First-principles data

With revTPSS, we obtain for Mn2SrAs2 (P-3m1, no. 164) a cell volume per atom of 22.1 Å³/atom.
With AFQMC, we obtain for titanite (TiCaSiO5) (C2/c, no. 15) (on the r2SCAN structure) (remark: in a supercell of 16 atoms, carried to the infinite crystal by the RPA) a cell volume per atom of 11.4 Å³/atom. As measured, TiCaSiO5 (C2/c) has a volume of 11.43 Å³/atom (diffraction).
Calculations on AlScO3 perovskite with LAK yield a cell volume per atom of 9.4 Å³/atom. In experiments on AlScO3 (Pnma), the volume is 9.30 Å³/atom (283 K, diffraction).
With rVV10, we obtain for AlGdO3 perovskite (Pnma, no. 62) a cell volume per atom of 10.8 Å³/atom. Experiment gives it a volume of 10.38 Å³/atom (295 K, diffraction).
Calculations on TiBr4 (Pa-3) with DFT (PBEsol) yield a cell volume per atom of 36.9 Å³/atom. When TiBr4 (Pa-3) is measured, the volume is 35.67 Å³/atom (diffraction).
With DFT (LDA), we obtain for rock salt SnTe (Fm-3m, no. 225) a cell volume per atom of 30.3 Å³/atom. In experiments on it, the volume is 31.55 Å³/atom (diffraction).
Calculations on VInO4 (Cmcm, no. 63) with DFT (LDA) yield a cell volume per atom of 13.1 Å³/atom. As measured, it has a volume of 13.53 Å³/atom (diffraction).
Calculations on Rb3Sb2Br9 (P-3m1, no. 164) with DFT (r2SCAN) yield a cell volume per atom of 37.2 Å³/atom. Experiment gives Rb3Sb2Br9 (P-3m1) a volume of 37.89 Å³/atom (diffraction).
With optB88-vdW, we obtain for In2HgS4 thiospinel a cell volume per atom of 24.0 Å³/atom. Measurements on In2HgS4 (Fd-3m) find a volume of 22.57 Å³/atom (diffraction).
With AM05, we obtain for Cd12Ge17B8O58 (P-4, no. 81) a cell volume per atom of 11.2 Å³/atom. In experiments on it, the volume is 11.02 Å³/atom (293 K, diffraction).
With revPBE+D3, we obtain for NbRh3 (Pm-3m) a cell volume per atom of 14.1 Å³/atom. As measured, it has a volume of 14.43 Å³/atom (diffraction).
Calculations on Ti6Na2O13 (C2/m, no. 12) with DFT (LDA) yield a cell volume per atom of 11.7 Å³/atom. Experimentally, Ti6Na2O13 (C2/m) has a volume of 12.20 Å³/atom (diffraction).